Benchmark for C6H5FN2O4 (Pc)

Volume: calculated: r2SCAN+rVV10 10.73 Å³/atom | expt.: 10.93 Å³/atom (298 K, diffraction)